First-principles data

ZrSi [Fm-3m, #225]
functional: PW91
density of electronic states g(E) within roughly 0.2 eV on either side of the Fermi level: 0.249 states/eV per atom
mean magnitude of the group velocity on the Fermi surface: 4.400 10⁵ m/s
Voigt–Reuss–Hill shear modulus: 47.37 GPa
aggregate Young's modulus Y (VRH): 125.0 GPa
c11: 271.0 GPa
c12: 37.44 GPa

GeSi2N4 [Pm, #6], -2.4% equibiaxial strain in (100), other strain components zero
functional: PBE
remark: doubtful
directionally averaged hole effective mass (harmonic mean): 8.899 mₑ
strain energy per atom: 22.82 meV atom⁻¹

Al5GaPAs5 [Cm, #8]
functional: GFN1-xTB (tight binding)
cell volume per atom: 21.9 Å³/atom

Zr4Se3S [Pm-3m]
functional: r²SCAN
remark: doubtful
density of electronic states g(E) within roughly 0.2 eV on either side of the Fermi level: 0.753 states/eV per atom

Sn2NaAs2 [R-3m, #166], P = 1 GPa
functional: PBE
cell volume per atom: 26.3 Å³/atom
lab value: Sn2NaAs2 (R-3m) at ambient pressure: volume 25.55 Å³/atom (diffraction)

orthorhombic CrVO4 [Cmcm], +2.4% biaxial strain in the (010) plane
functional: PBEsol
remark: not the ground state
net magnetic moment μ: 0.50 Bohr magnetons per atom

ZrN [Fm-3m, #225], using the TiN cell parameters
functional: PBE
c44: 128.7 GPa

IrCo3Si4 [R3], +2% uniaxial strain along [0001], other dimensions held
functional: PBE
strain energy per atom: 5.418 meV atom⁻¹
uniaxial tensile stress (negative in compression): 7.366 GPa

Ni2CoSi6 [Immm, #71], [010] axis strained uniaxially by +2%
functional: r²SCAN
unit-cell edge length a: 3.751 angstrom
b-axis lattice constant: 5.441 angstrom
cell length c: 11.26 angstrom
D_calc: 4.984 g/cm^3
mean NN distance: 2.305 angstrom
min. Co–1NN distance: 2.298 angstrom

GeSi2 [P3m1, #156], [0001] axis strained uniaxially by +2%
functional: PBEsol
cell volume per atom: 21.1 Å³/atom

PbSnCaCl6 [P312, #149], under biaxial strain of -2.4% in the (0001) plane
functional: revTPSS
average electron effective mass: 0.63 mₑ

Cs3Rb3O2Br2 [Fmmm], +1.5% biaxial strain in the (001) plane
functional: SevenNet-l3i5 (machine-learned potential)
cell volume per atom: 38.7 Å³/atom

Ti2ZrN3 [P-3m1, #164], under biaxial strain of -1.5% in the (0001) plane
functional: PET-MAD-S 1.6 (machine-learned potential)
cell volume per atom: 10.2 Å³/atom

CoPtSi [F-43m, #216]
functional: PBEsol
E_f: -0.13 eV atom⁻¹

HfGe [Fm-3m, #225]
functional: optB86b-vdW
density of electronic states g(E) within roughly 0.2 eV on either side of the Fermi level: 0.271 states/eV per atom
mean magnitude of the group velocity on the Fermi surface: 4.733 10⁵ m/s
Voigt–Reuss–Hill shear modulus: 51.05 GPa
aggregate Young's modulus Y (VRH): 134.2 GPa
c11: 290.2 GPa
c12: 35.98 GPa

wurtzite InN
functional: PET-MAD-S 1.6 (machine-learned potential)
cell volume per atom: 15.5 Å³/atom
lab value: volume 15.39 Å³/atom (diffraction)

zinc-blende InAs, under biaxial strain of +1.2% in the (111) plane
functional: B3PW91
remark: doubtful: the step to a band edge, which was taken from another method's bands, may not hold here
calculated energy gap: 0.41 eV
lab value: unstrained InAs (cubic, F-43m): band gap 0.36 eV (300 K)

Mg4CuBi2Sb3 [Pm]
functional: PBE
cell volume per atom: 30.0 Å³/atom

InGaNSb [P3m1]
functional: PBE
density of electronic states g(E) within roughly 0.2 eV on either side of the Fermi level: 0.209 states/eV per atom

Mg2SSe [P-4m2], -2% biaxial strain in the (001) plane
functional: PBEsol
remark: without LO-TO splitting
highest optical phonon frequency at Γ: 338 1/cm

fcc Nb
functional: LDA
density of electronic states g(E) within roughly 0.2 eV on either side of the Fermi level: 1.556 states/eV per atom
mean magnitude of the group velocity on the Fermi surface: 4.928 10⁵ m/s

NbPt2Si3 [Pmc21]
functional: PET-OMat-S (machine-learned potential)
minimum optical phonon frequency ω_min at the Γ point (imaginary modes negative): 31.59 1/cm

SnBiSbS4 [R3m]
functional: rVV10
remark: doubtful
directionally averaged hole effective mass (harmonic mean): 0.328 mₑ

SnS [Pnma, #62], under biaxial strain of -0.8% in the (010) plane
functional: PBEsol
cell volume per atom: 23.2 Å³/atom
lab value: unstrained SnS (Pnma): volume 24.19 Å³/atom (diffraction)